DFT results

Crystal  Symmetry  System  Theory  Remark  Result  expt.
Sb₅Se₈  No. 216  -  DFT (r2SCAN)  -  electronic DOS in a window of about ±0.4 eV centered on the Fermi energy 0.209 states/eV per atom  -
HfGeO₄  No. 141  -  DFT (PBEsol)  -  volume per atom 11.6 Å3/atom  HfGeO4 (I41/a): volume = 10.34 Å³/atom (diffraction)
Nb-Pd-Zn compound NbPd₁₄Zn  No. 123  neutral palladium monovacancy (V_Pd) (site 4 of 5), 32-atom cell, chemical potentials of the pure elements  DFT (PBEsol)  -  E_form 1.46 eV  -
Pt-Ni-Cu compound Pt₄NiCu₄  -  thin (001)-oriented layer, roughly 7 angstroms thick, using the ordered phase's crystallographic axes, outermost copper atoms replaced by silver  DFT (r2SCAN)  -  electron work function 4.90 eV  -
MgGa₂SnAs₄ (magnesium gallium tin arsenide)  No. 121  aluminum substituting for gallium (Al_Ga), on 1 of 8 sublattice sites  mBEEF  doubtful: it includes the strain energy of another functional's geometry  substitution energy E_sub -0.50 eV  -
Co-Pt compound CoPt₃  No. 139  -  MACE-MPA-0 (machine-learned potential)  -  bulk modulus K 253 GPa  -
NiV₂F₁₂ (nickel vanadium fluoride)  No. 2  -  DFT (r2SCAN)  -  largest local magnetic moment (spin contribution) 1.754 Bohr magnetons  -
Nb3Cr  Fm-3m  (110) surface, 9.0 Å film  DFT (PBEsol)  -  surface energy 2.43 J m-2  -
AgInSeTe  No. 160  -  DFT (PBEsol)  -  bulk modulus K 48 GPa  -
Zr-Au-Zn compound Zr₂AuZn  No. 123  neutral gold-on-zinc antisite (Au_Zn), supercell of 32 atoms  DFT (r2SCAN)  -  electronic DOS in a window of about ±0.4 eV centered on the Fermi energy 0.944 states/eV per atom  -
Cu₂NiO₃ (copper nickel oxide)  No. 59  (010) surface plane, 14.0 Å thick layer  DFT (r2SCAN)  not the ground state; doubtful: it includes the strain energy of another functional's geometry  surface energy 1.27 J m-2  -
SnSSe  No. 216  bromine substituting for sulfur (Br_S), on 1 of 16 sublattice sites  DFT (PBEsol)  doubtful  substitution energy E_sub -0.70 eV  -
YMoN₃ (yttrium molybdenum nitride)  No. 11  (110) surface plane, 8.9 Å thick layer  hybrid DFT (HSE06)  -  computed direct gap E_g,dir 2.463 eV  -
InSb₂Te₃Se  No. 6  -  PET-MAD-S 1.6 (machine-learned potential)  doubtful: it includes the strain energy of another functional's geometry  ΔH_f -0.24 eV per atom  -
Cu₂ZnSiSe₄  No. 42  -  DFT (PBEsol)  -  strong optical absorption onset E_onset at 10 μm⁻¹ 1.684 eV; power reflection coefficient at 589 nm 30.55 %; n(589 nm) 3.293; imaginary refractive index (589 nm) 0.733; n(193 nm) 2.131; imaginary refractive index (193 nm) 2.222  -
Sr₂NiCuP₂ (strontium nickel copper phosphide)  No. 187  (112̄0) surface plane, 7.9 Å thick layer  hybrid DFT (HSE06)  doubtful: it includes the strain energy of another functional's geometry  surface energy 0.99 J m-2  -